First-principles data

* wurtzite MgO (space group P63mc), +1.8% shear strain between [1-100] and [0001]: HSEsol theoretical min. direct gap 4.890 eV [lab value: unstrained MgO (Fm-3m): band gap = 7.7 eV (direct, optical)]
* Zn6S5Te (space group P3m1): PBE theoretical min. direct gap 0.189 eV
* tetragonal lead titanate, uniaxially strained by +3.6% along [001]: GW (G0W0 from PBE) theoretical min. direct gap 4.437 eV
* cubic TlCaBr₃ (thallium calcium bromide) (space group Pm-3m): HSE06@PBE theoretical min. direct gap 4.730 eV
* Sn3Zr2TiO9 (space group Amm2): PBE theoretical min. direct gap 2.334 eV
* tetragonal HfO₆Pb₂Ti (space group P4/mmm): vdW-DF-cx theoretical min. direct gap 1.713 eV
* cubic RbAu (rubidium auride) (space group Pm-3m): WC (remark: doubtful: the gap is so narrow that the bands may be crossed or inverted) theoretical min. direct gap 1.424 eV
* monoclinic GeO₂Pb (space group Cm), at a pressure of 0.5 GPa: HSE06@PBE theoretical min. direct gap 2.360 eV
* orthorhombic AlBN₂ (space group Pmma), at a pressure of 3 GPa: HSE06@PBE theoretical min. direct gap 4.151 eV
* cubic barium zirconate: HSE06@PBE theoretical min. direct gap 5.256 eV [lab value: smallest direct gap = 5.3 eV (cubic perovskite, Gamma-Gamma)]
* BiGe₂S₅Sb, isolated sheet, under an in-plane biaxial strain of +0.75%: r2SCAN theoretical min. direct gap 0.905 eV
* orthorhombic AsCaIMg (space group Pmm2): MS2 theoretical min. direct gap 1.740 eV
* cooperite (platinum(II) sulfide), +1.5% equibiaxial strain in (001), other strain components zero: GW (G0W0 from PBE) theoretical min. direct gap 1.359 eV [lab value: unstrained PtS (tetragonal, B17, P42/mmc): optical gap = 0.8 eV (polycrystal)]
* h-BN (space group P63/mmc), +1.6% uniaxial strain along [1-100], other dimensions held: r2SCAN theoretical min. direct gap 4.070 eV [lab value: BN (hexagonal layered, P63/mmc): smallest direct gap = 6.36 eV (film, 300 K, photocurrent excitation spectroscopy)]
* tetragonal GaN₄Sc₃ (space group P4/mmm): GW (G0W0 from PBE) theoretical min. direct gap 1.122 eV
* SnSiGeO6 (space group P2): HSE06@PBE theoretical min. direct gap 4.558 eV
* monoclinic HfN₄Si₂ (space group P2₁/m), cell parameters taken from GeSi₂N₄: HSE06@PBE theoretical min. direct gap 3.700 eV
* 21R-silicon carbide (space group R3m), biaxially strained by +1.5% in the (11-20) plane: PW91 theoretical min. direct gap 2.922 eV [lab value: unstrained SiC (3C, F-43m): smallest direct gap = 6.0 eV (298 K)]
* MoS₄W, isolated sheet, cell parameters taken from WMoSe₄: PW91 theoretical min. direct gap 1.415 eV
* hexagonal K₆S₄Zn (space group P6₃mc): HSE06@PBE theoretical min. direct gap 2.992 eV
* tetragonal Al₄AsP₃ (space group P-4m2), biaxially strained by +2.25% in the (001) plane: HSE06@PBE theoretical min. direct gap 2.026 eV
* monoclinic AlBGa₂N₄ (space group Cm): BLYP theoretical min. direct gap 2.804 eV
* trigonal LuF₃ (lutetium fluoride) (space group P-3m1), +4.5% shear, axes [1-100] and [11-20]: PBE0@PBE theoretical min. direct gap 10.98 eV
* anatase hafnium oxide (space group I4₁/amd): HSE06@PBE theoretical min. direct gap 6.510 eV [lab value: HfO2 (monoclinic, P21/c): smallest direct gap = 5.61 eV (powder, 300 K, diffuse reflectance)]